DFT results

| compound | space group | system | lab value | theory | result |
|---|---|---|---|---|---|
| BN | P-6m2 | neutral nitrogen vacancy defect (site 2 of 2), 36-atom supercell | undoped BN (P-6m2): optical gap = 6.04 eV (deep-UV cryogenic micro-photoluminescence of the exciton) | HSE06@PBE | computed largest spacing between adjacent energy levels near the Fermi level 3.453 eV; computed occupied-unoccupied gap 0.791 eV; total spin moment per cell 0.988 Bohr magnetons; largest local spin magnetic moment μ_spin 0.042 Bohr magnetons |
| chalcopyrite CuGaSe2 | I-42d | neutral copper vacancy defect, 32-atom supercell | undoped CuGaSe2 (I-42d): band gap = 1.6 eV | DFT-PBE | computed largest spacing between adjacent energy levels near the Fermi level 0.282 eV; computed occupied-unoccupied gap 0.000 eV |